PET-OMat-S (machine-learned potential) run on rhombohedral ordered In0.4Al0.6P (R3m) finished: bulk modulus B_0 = 72 GPa
MACE-MPA-0 (machine-learned potential) run on monoclinic CeCoIrSi2 (C2) finished: bulk modulus B_0 = 143 GPa
HISS run on tetragonal GdGePt3 (P4mm) finished: bulk modulus B_0 = 139 GPa
PBEsol run on monoclinic Ag2CaI4 (C2/m) finished: bulk modulus B_0 = 15 GPa
PET-OMAD-S (machine-learned potential) run on rhombohedral AsBeK4P (R3m) finished: bulk modulus B_0 = 17 GPa
MACE-MPA-0 (machine-learned potential) run on orthorhombic HfTa3V4 (Cmmm) finished: bulk modulus B_0 = 145 GPa
PET-OMat-S (machine-learned potential) run on trigonal BiSb2Y3 (P-3m1) finished: bulk modulus B_0 = 55 GPa
SevenNet-0 (machine-learned potential) run on rhombohedral CCr2Zn (R-3m) finished: bulk modulus B_0 = 154 GPa
GFN1-xTB (tight binding) run on rhombohedral HgPb3Te4 (R-3m) (remark: doubtful: the cell is unstable against strain in DFT) finished: bulk modulus B_0 = 88 GPa
PBEsol run on monoclinic CuRhZn4 (C2/m) finished: bulk modulus B_0 = 142 GPa
MACE-MPA-0 (machine-learned potential) run on tetragonal Ir8Ta (I4/mmm) finished: bulk modulus B_0 = 385 GPa
r2SCAN run on cubic PbPdZr (F-43m), in the TiPdPb lattice finished: bulk modulus B_0 = 171 GPa
PET-OMat-S (machine-learned potential) run on MgGa2Se3Te (P1), P1 order with 42% unlike pairs finished: bulk modulus B_0 = 30 GPa
LDA run on cubic GeLiRhZr (F-43m) finished: bulk modulus B_0 = 158 GPa
PET-OMat-S (machine-learned potential) run on trigonal Al2Cu3RhTi2 (P3m1) finished: bulk modulus B_0 = 132 GPa
PBEsol run on Y2Ni4AlGe3 (P-4m2) finished: bulk modulus B_0 = 135 GPa
PET-OMat-S (machine-learned potential) run on orthorhombic CoCu3Ni2Pt2 (Pmmm) finished: bulk modulus B_0 = 180 GPa
PET-OMat-S (machine-learned potential) run on tetragonal Ge2NiRuSr (I-4m2) finished: bulk modulus B_0 = 76 GPa
PET-OMat-S (machine-learned potential) run on tetragonal Al3CoCu2 (P4/mmm) finished: bulk modulus B_0 = 133 GPa
PBEsol run on trigonal Bi2Nb3P2Zr (P3m1) finished: bulk modulus B_0 = 132 GPa
MACE-MPA-0 (machine-learned potential) run on rhombohedral HgN3NaO6 (R3) finished: bulk modulus B_0 = 14 GPa
MACE-MPA-0 (machine-learned potential) run on hexagonal AgAs2AuCa2 (P-6m2) finished: bulk modulus B_0 = 56 GPa
LDA run on trigonal BeGeNa2P2 (P3m1) finished: bulk modulus B_0 = 51 GPa
HSE06 run on tetragonal FIRb (I4/mmm) finished: bulk modulus B_0 = 18 GPa
r2SCAN run on orthorhombic CoCuS4Sn (Imma) finished: bulk modulus B_0 = 96 GPa
rVV10 run on C6H12N2Te4 (P-1) finished: bulk modulus B_0 = 20 GPa
PET-OMat-S+D3(BJ) (machine-learned potential) run on trigonal HfS8Sn3 (P3m1) finished: bulk modulus B_0 = 37 GPa
HSE06 run on tetragonal Ca2O4Sn (I4/mmm), under an applied pressure of 16 GPa (remark: doubtful: two programs disagree under PBEsol) finished: bulk modulus B_0 = 203 GPa [lab value: Ca2O4Sn (orthorhombic Pb2PtO4-type, Pbam): bulk modulus = 125 GPa (300 K, high-pressure synchrotron powder XRD)]
PET-OMat-S (machine-learned potential) run on Nb10Sn7 (P-31m) finished: bulk modulus B_0 = 144 GPa
PBEsol run on V2CS (P63/mmc) finished: bulk modulus B_0 = 220 GPa
r2SCAN run on tetragonal Cs2IN3 (P4/mbm) finished: bulk modulus B_0 = 15 GPa
PET-OMat-S (machine-learned potential) run on tetragonal Ni2RuW (I4/mmm) finished: bulk modulus B_0 = 253 GPa